formula	symmetry	case	functional	remark	result	measured
gold bromide AuBr2	#2	-	r²SCAN+rVV10	-	shear modulus 5 GPa; Young's modulus 15 GPa	-
cubic iron monogermanide	-	-	r²SCAN, with independent particles	-	film's extinction coefficient k at 193 nm 2.89; film's refractive index n at 193 nm 1.86	-
CoGa intermetallic	#4	-	DFT (r2SCAN)	the magnetic order is undecided	largest atomic moment 1.29 μB; magnetisation 0.00 T; size of the spin polarisation at Fermi level 0.00 %; lead of parallel spins over the best other order -2 meV per magnetic atom	-
zinc beryllium oxide ZnBeO2	#122	-	r²SCANh	-	net moment 0.00 μB/atom	-
SrLa2Cu6	P6/mmm	-	DFT (r2SCAN)	-	shear modulus 16 GPa; Young's modulus 45 GPa	-
CaMg2Ga2Sn2 intermetallic	#71	-	r²SCAN, with independent particles	-	film's extinction coefficient k at 193 nm 2.07; film's refractive index n at 193 nm 0.59	-
cesium manganese tin telluride Cs2MnSnTe4	#70	-	hybrid DFT (HSE06)	-	calculated least direct gap 1.67 eV	-
Ce2PSe	I41/amd	-	DFT (r2SCAN)	the magnetic order is undecided	net moment 0.55 μB/atom	-
niobium vanadium boride Nb2VB6	#191	(11-26) slab	DFT (r2SCAN)	-	work function 4.40 eV	-
clinopyroxene CaZnGe2O6	C2/c	-	DFT (r2SCAN)	-	bulk modulus 108 GPa	-
zinc tantalum nitride Zn2TaN3	#36	-	r²SCAN+rVV10	-	energy of formation -0.72 eV/atom	-
A15 V3Ge	-	-	DFT-PBEsol	-	volume 13.0 Å³/atom	volume = 13.61 Å³/atom (diffraction)
strontium zinc gallium silicide Sr2Zn2GaSi	#69	-	Meep, on r²SCAN	-	wire-grid extinction ratio at 248 nm 20.6 dB; wire-grid transmittance at 248 nm 44 %	-
Y4AsTe3	#65	-	r²SCAN+rVV10	-	bulk modulus 69 GPa	-
Pd8In2Te	P4/mmm	-	DFT (r2SCAN)	-	energy of formation -0.47 eV/atom	-
Y3Rh2Au3 intermetallic	#189	-	DFT (r2SCAN)	-	phonon-limited resistivity at 300 K along the best direction in r2SCAN 23.23 μΩ cm	-